Computed values

| Formula | Space group | Case | Functional | Remark | Highest phonon wavenumber at q = 0 (without LO–TO splitting) [1/cm] | observed |
|---|---|---|---|---|---|---|
| TaWMo2 | Fm-3m | - | r2SCAN | without LO-TO splitting | 238 | - |
| RuPtAgTi | F-43m | - | PBEsol | without LO-TO splitting | 200 | - |
| YSc2AlN4 | Cmmm | - | PET-OMAD-S+D3(BJ) (machine-learned potential) | without LO-TO splitting | 660 | - |
| LiZnP | F-43m | - | PBEsol | without LO-TO splitting | 379 | highest zone-centre phonon = 363 cm⁻¹ (Raman scattering) |
| β-brass (CuZn) | - | +2% biaxial strain in the (111) plane | SevenNet-0 (machine-learned potential) | without LO-TO splitting | 193 | - |
| CoAl3 | P4/mmm | - | PET-OMat-S (machine-learned potential) | without LO-TO splitting | 296 | - |
| cubic K3Bi | Fm-3m | at 0.5 GPa | PBEsol | without LO-TO splitting | 116 | - |
| AlPSe4 | I-4 | - | PBEsol | without LO-TO splitting | 423 | - |
| ZnO | - | - | MACE-MPA-0 (machine-learned potential) | without LO-TO splitting | 504 | highest zone-centre phonon = 551.7 cm⁻¹ (single crystal, 10 K, inelastic neutron scattering) |
| ordered Cd0.5Zn0.5S | P-4m2 | +1.2% biaxial strain in the (001) plane | PBEsol | without LO-TO splitting | 301 | - |
| breithauptite (NiSb) | P6_3/mmc | - | PBEsol | without LO-TO splitting | 266 | - |
| hcp Hf | - | - | PBEsol | without LO-TO splitting | 105 | - |
| TiTa2Al | P4/mmm | - | r2SCAN | without LO-TO splitting | 299 | - |
| SnSiO3 | R-3 | - | PBEsol | without LO-TO splitting | 775 | - |
| ZrNbMoC2 | R3m | - | PBEsol | without LO-TO splitting | 633 | - |
| TiGe3 | I4/mmm | - | r2SCAN | without LO-TO splitting | 214 | - |
| rock-salt LaTe | - | -4.5% biaxial strain in the (111) plane, other dimensions held | PBE | without LO-TO splitting | 175 | - |
| W3Ni | Pm-3m | - | PBEsol | without LO-TO splitting | 227 | - |
| Sn3Sb2 | P-3m1 | - | PBEsol | without LO-TO splitting | 123 | - |
| omega-phase Ti | - | - | PET-OMAD-S (machine-learned potential) | without LO-TO splitting | 204 | - |
| ordered Ga0.5Al0.5N | P4/mmm | -1% uniaxial strain along [001] | PET-OMat-S (machine-learned potential) | without LO-TO splitting | 651 | - |
| MoZrN2 | P4/nmm | - | SevenNet-0 (machine-learned potential) | without LO-TO splitting | 479 | - |
| C | Fd-3m | +1.6% uniaxial strain along [001] | PBEsol | without LO-TO splitting | 1293 | unstrained C (diamond, Fd-3m): highest zone-centre phonon = 1332 cm⁻¹ (single crystal, Raman) |
| CdCl2 | Pnnm | - | PBEsol | without LO-TO splitting | 274 | - |